First-principles data

According to rev-vdW-DF2, Ta4WTe10 (No. 160) has a density of electronic states g(E) within roughly 0.4 eV on either side of the Fermi level of 0.588 states/eV per atom.
At the DFT (PBEsol) level, monoclinic Cu2SiS3 (No. 9) (+3% biaxial strain in the (001) plane) shows a conduction-band effective mass of 0.19 m_e.
At the DFT (r2SCAN) level, LaFeSnN (P4/nmm) (spins ferromagnetic) shows an E_form of -0.63 eV per atom.
According to SevenNet-l3i5+D3(BJ) (machine-learned potential), Se2Br (No. 12) (remark: doubtful: it relaxed to a cell whose proportions differ from the given one's by over 8%) has an average volume per atom of 25.6 Å^3/atom.
At the DFT (PBEsol) level, MgGe2O5 (P-1) shows an average volume per atom of 10.2 Å^3/atom.
According to r²SCAN+rVV10, SnGeO2 (No. 7) (+1% biaxial strain in the (010) plane) has an onset energy of strong light absorption (abs. coeff. 10/μm) of 3.204 eV, an optical reflectivity at a wavelength of 589 nm of 21.23 %, a refractive index at 589 nm of 2.709, an extinction coefficient at 589 nm of 0.011, a refractive index at 193 nm of 1.634 and an extinction coefficient at 193 nm of 1.267.
According to PBEsol+D3(BJ), Ag4SiGeS6 (Cm) (at 8 GPa) (remark: doubtful) has a conduction-band effective mass of 0.30 m_e.
According to hybrid DFT (HSE06), Mg5SSeTe3 (No. 160) has a calculated E_gap of 2.52 eV.
At the hybrid DFT (HSE06) level, Nb4W2CoPt (No. 166) shows a total magnetic moment per atom of 0.10 Bohr magnetons per atom.
At the SG4 level, cubic perovskite SrSnO3 (+3% biaxial strain in the (111) plane) shows a conduction-band effective mass of 0.17 m_e.
According to hybrid DFT (HSE06), Y2Ag2ZrSnS8 (No. 12) has an E_form of -1.33 eV per atom.
According to BLYP, TiTaFeIr (F-43m) has a density of electronic states g(E) within roughly 0.2 eV on either side of the Fermi level of 0.836 states/eV per atom, an average band velocity magnitude at EF of 3.311 10⁵ m/s, a spin polarisation of the electronic states near the Fermi level of 28.76 % and a max. atomic spin moment ms of 1.654 μB.
According to B3PW91, C12H12N2S2 (No. 2) (at 3 GPa) has a calculated minimum direct band gap of 3.833 eV.
Experiment gives S (Fddd) at ambient pressure a volume of 26.15 Å³/atom (293 K, diffraction). According to r²SCAN+D3(BJ), S (No. 136) (at 4 GPa) has an average volume per atom of 19.9 Å^3/atom.
According to PET-OMat-S (machine-learned potential), Ba3LaAg4 (No. 123) has a bulk elastic modulus of 26 GPa.
According to MS2, Co4Ga3Sn (P4/mmm) has a density of electronic states g(E) within roughly 0.2 eV on either side of the Fermi level of 0.461 states/eV per atom.
Experiment gives unstrained Na2FeC5N6H4O3 (Pnnm) a volume of 13.47 Å³/atom (100 K, diffraction). At the PET-MAD-S 1.6 (machine-learned potential) level, Na2FeC5N6H4O3 (No. 58) (-1% biaxial strain in the (001) plane) shows an average volume per atom of 13.0 Å^3/atom.
According to PET-OMat-S+D3(BJ) (machine-learned potential), AlBN2 (P3m1) has an average volume per atom of 8.2 Å^3/atom.
At the r²SCAN+D3(BJ)-ATM level, B27 TiSi (+3% shear strain between [010] and [001]) shows a density of electronic states g(E) within roughly 0.2 eV on either side of the Fermi level of 0.276 states/eV per atom, an elastic strain energy of 4.223 meV atom⁻¹ and a shearing stress (τ) of 3.086 GPa.
According to rev-vdW-DF2, SiSe2 (No. 72) (+0.75% uniaxial strain along [100]) (remark: doubtful: it relaxed to a cell whose proportions differ from the given one's by over 8%) has a directionally averaged hole effective mass (harmonic mean) of 1.227 m_e, an elastic strain energy of 0.014 meV atom⁻¹ and a stress along the uniaxial loading direction (positive for tension) of 0.051 GPa.
At the PET-OMat-S (machine-learned potential) level, La4PdPt3Si4 (P1) (C2 order) shows an average volume per atom of 22.4 Å^3/atom.
Experimentally, unstrained GeS2 (amorphous) has an optical gap of 3.07 eV. At the hybrid DFT (HSE06) level, GeS2 (I-42d) (-1% biaxial strain in the (100) plane) shows a calculated E_gap of 3.75 eV.
According to DFT (r2SCAN), Cs3KRb2O6 (No. 44) has a directionally averaged hole effective mass (harmonic mean) of 2.121 m_e.
At the DFT-LDA level, RaCrS2 (P4/nmm) (spins alternating (110) planes) shows a calculated E_gap of 0.00 eV.